Calculated properties

Q: What does PBE+D3(BJ) give for MoTaSSe<sub>3</sub> (P3m1, trigonal)?
A: The atomic volume is 19.9 Å³/atom.

Task: estimate the Stillinger-Weber (force field) result for Hg<sub>4</sub>Te<sub>3</sub>Se (P-43m, cubic) (under uniaxial strain of +1.6% in the [110] direction, other dimensions fixed).
Answer: strain energy per atom 1.695 meV atom⁻¹ and uniaxial tensile stress (negative in compression) 1.019 GPa

Q: What does GGA-PBE give for Si-II (under uniaxial strain of -1.2% in the [110] direction)?
A: The average DOS within approximately ±0.2 eV of the Fermi level is 0.348 states/eV per atom, the average v<sub>F</sub> is 12.58 10⁵ m/s, the strain energy per atom is 1.510 meV atom⁻¹ and the uniaxial tensile stress (negative in compression) is -2.845 GPa.

Task: estimate the PW91 result for Pt2Ni2GeSi3 (Pm).
Answer: atomic volume 14.4 Å³/atom

Q: What does r²SCAN give for PtSn<sub>2</sub>TiSe<sub>8</sub> (C2/m, monoclinic)?
A: The ⟨d<sub>NN</sub>⟩ (Ti site, 6-fold coordination) is 2.593 Å.

Task: estimate the r²SCAN result for VAlCa<sub>2</sub>O<sub>6</sub> (Fm-3m, cubic) (under 6 GPa pressure).
Answer: atomic volume 10.1 Å³/atom

Q: What does GGA-PBE give for Ru<sub>3</sub>ZrC (Pm-3m, cubic) (under 6 GPa pressure)?
A: The computed band gap is 0.00 eV.

Task: estimate the GGA-PBEsol result for MoWO<sub>6</sub> (Pmm2, orthorhombic) (under uniaxial strain of -0.75% in the [001] direction).
Answer: atomic volume 13.9 Å³/atom

In the lab, MgCO3 (R-3c) shows a volume of 9.30 Å³/atom (diffraction).
Task: estimate the WC result for calcite-type MgCO<sub>3</sub>.
Answer: atomic volume 9.3 Å³/atom

Q: What does GFN1-xTB (tight binding) give for AlGa<sub>4</sub>InN<sub>6</sub> (P3m1, trigonal)?
A: The minimum optical phonon frequency ω<sub>min</sub> at the Γ point (imaginary modes negative) is 45.05 cm⁻¹.

Q: What does PET-OMat-S (machine-learned potential) give for a 2D form of BiSb<sub>5</sub>Te<sub>9</sub> (uniaxially strained by +0.5% along a shortest lattice vector)?
A: The strain energy per atom is 0.159 meV atom⁻¹ and the uniaxial membrane stress (negative in compression) is 0.256 N/m.

Task: estimate the GGA-PBE result for Cd2SeTe (P-6m2).
Answer: atomic volume 26.6 Å³/atom

Q: What does PET-MAD-S 1.6 (machine-learned potential) give for Si<sub>2</sub>C<sub>3</sub> (R3m, rhombohedral) (remark: doubtful: it includes the strain energy of another functional's geometry)?
A: The E<sub>form</sub> is 0.52 eV atom⁻¹.

Q: What does r²SCAN give for ScInZn<sub>3</sub>O<sub>6</sub> (R3m, rhombohedral) (under uniaxial strain of +2% in the [11-20] direction)?
A: The orientationally averaged effective hole mass (harmonic average) is 1.307 mₑ, the strain energy per atom is 1.997 meV atom⁻¹ and the uniaxial tensile stress (negative in compression) is 2.584 GPa.

Q: What does GGA-PBEsol give for PbNiPd (P4/nmm, tetragonal) (fixed PdNiGe cell)?
A: The average nearest-neighbor distance ⟨d<sub>NN</sub>⟩ is 2.477 Å and the ⟨d<sub>NN</sub>⟩ (Pb site, 9-fold coordination) is 2.507 Å.

Experiment gives GaInO3 (P63/mmc) at ambient pressure a = 3.31, c = 12.039 Å (diffraction).
Task: estimate the GGA-PBEsol result for hexagonal GaInO<sub>3</sub> (P6<sub>3</sub>/mmc, hexagonal) (under 3 GPa pressure).
Answer: a-axis length 3.312 Å, c-axis lattice parameter 12.00 Å, mass density 6.775 g cm⁻³, average nearest-neighbor distance ⟨d<sub>NN</sub>⟩ 1.981 Å, distance from gallium to the closest atom in its first coordination shell 1.912 Å and maximum first-shell bond length around gallium 1.951 Å

Q: What does GGA-PBE give for Mn<sub>3</sub>CdTe<sub>4</sub> (P-3m1, trigonal) (under 3 GPa pressure)?
A: The magnetization M is 0.60 μB/atom.

Measurements on AlSb (F-43m) find a band gap of 1.6 eV (300 K).
Task: estimate the r2SCAN+D4 result for wurtzite AlSb.
Answer: computed band gap 1.41 eV

Q: What does GGA-PBE give for a sheet of HfSnSe2Te2 (-1.5% biaxial strain in its plane) (remark: doubtful)?
A: The work function Φ is 5.28 eV.

Task: estimate the GGA-PBEsol result for ZnNiTi<sub>2</sub> (P4/mmm, tetragonal).
Answer: atomic volume 14.0 Å³/atom

Q: What does PET-OMat-S (machine-learned potential) give for HfGeSi (C2/c, monoclinic)?
A: The bulk modulus B is 124 GPa.

Q: What does GGA-PBEsol give for Nb<sub>3</sub>Ta<sub>2</sub>HfC<sub>6</sub> (Cm, monoclinic)?
A: The average DOS within approximately ±0.4 eV of the Fermi level is 0.319 states/eV per atom.

Q: What does mBJ give for HgCdMg<sub>2</sub>Te<sub>4</sub> (Cm, monoclinic) (+1.5% (001) biaxial strain)?
A: The electron effective mass m* is 0.19 mₑ.

Task: estimate the GGA-PBEsol result for Sc<sub>2</sub>AgAu (Fm-3m, cubic).
Answer: mass density 8.591 g cm⁻³, average nearest-neighbor distance ⟨d<sub>NN</sub>⟩ 2.915 Å, a-axis length 6.733 Å and ⟨d<sub>NN</sub>⟩ (Sc site, 8-fold coordination) 2.915 Å